First-principles data

orthorhombic Zn3STe2 [Imm2]
functional: HSE06
calculated band gap: 2.04 eV

Nb3Mo2 [I4/mmm]
functional: HSE06
calculated band gap: 0.00 eV

Cu2ZnGeS2Se2 [Fmm2], on the lattice of Cu2ZnSiS2Se2
functional: r2SCAN+D3(BJ)-ATM
calculated band gap: 0.56 eV
measured: Cu2ZnGeS2Se2 (alloy, I-4): band gap = 1.69 eV (film, external quantum efficiency edge)

Ag2SnGeBr6 [R3], -4.5% uniaxial strain along [0001]
functional: HSE06
calculated band gap: 3.54 eV

Ba2SrO3 [P-3m1]
functional: HSE12
calculated band gap: 4.19 eV

monoclinic HfMoSe4 [C2/m]
functional: HSE06
calculated band gap: 0.00 eV

monoclinic Na2AuCoO4 [Cm]
functional: OFR2
calculated band gap: 1.15 eV

orthorhombic Zr2Ni2Si [Immm]
functional: vdW-DF2
calculated band gap: 0.00 eV

tetragonal Ta2Si (ditantalum silicide) [I4/mcm], (110)-plane biaxial strain: -2.4%
functional: WC
calculated band gap: 0.00 eV
measured: unstrained Ta2Si (I4/mcm): band gap = 0 eV (metallic, no gap)

cubic ScZn5 [F-43m], in the unit cell of ScCu5
functional: LDA
calculated band gap: 0.00 eV

cubic Cs2FeCdC6N6 [Fm-3m], under 2 GPa pressure
functional: BLYP
calculated band gap: 4.33 eV

monoclinic MgCd2Zn4O7 [Cm], (001)-plane biaxial strain: -0.5%
functional: PBE0
calculated band gap: 2.99 eV

monoclinic Ag2Ga2S3Te [C2], (010) biaxial strain, ε∥ = +1.5%, ε⊥ = 0
functional: revPBE0
calculated band gap: 2.55 eV

rhombohedral InGaZnO4 (indium gallium zinc oxide) [R3m]
functional: TASK
calculated band gap: 2.69 eV
measured: InGaZnO4 (R-3m): band gap = 3.5 eV (single crystal)

trigonal LiInS2 (lithium indium disulfide) [P3m1]
functional: AM05
calculated band gap: 2.16 eV
measured: LiInS2 (Pna21): band gap = 3.59 eV (298 K)

orthorhombic TiTaAl4 [Amm2]
functional: r2SCAN+SOC
calculated band gap: 0.00 eV

rock-salt indium monoarsenide [Fm-3m]
functional: HISS
calculated band gap: 0.00 eV
measured: InAs (F-43m): band gap = 0.35 eV (298 K)

tetragonal Cs2WO4 (caesium tungstate) [I-42m]
functional: HSE06
calculated band gap: 5.61 eV

InGaAl2N4 [R3m]
functional: PBE0
calculated band gap: 2.90 eV

monoclinic Na2BiInTe4 [P2/m]
functional: HSE06
calculated band gap: 0.59 eV

cubic CaAg2In [Fm-3m], under 1.5 GPa pressure
functional: HSE06
calculated band gap: 0.00 eV

orthorhombic Ti2TaMo3 [Cmmm], under uniaxial strain of +2% in the [100] direction
functional: HISS
calculated band gap: 0.00 eV

B4P3N [Imm2], +3% biaxial strain in the (010) plane
functional: r2SCAN+rVV10
calculated band gap: 0.54 eV

Cu2HgSnSe3Te [Cm], -0.5% biaxial strain in the (010) plane
functional: HISS+SOC
remark: doubtful
calculated band gap: 0.49 eV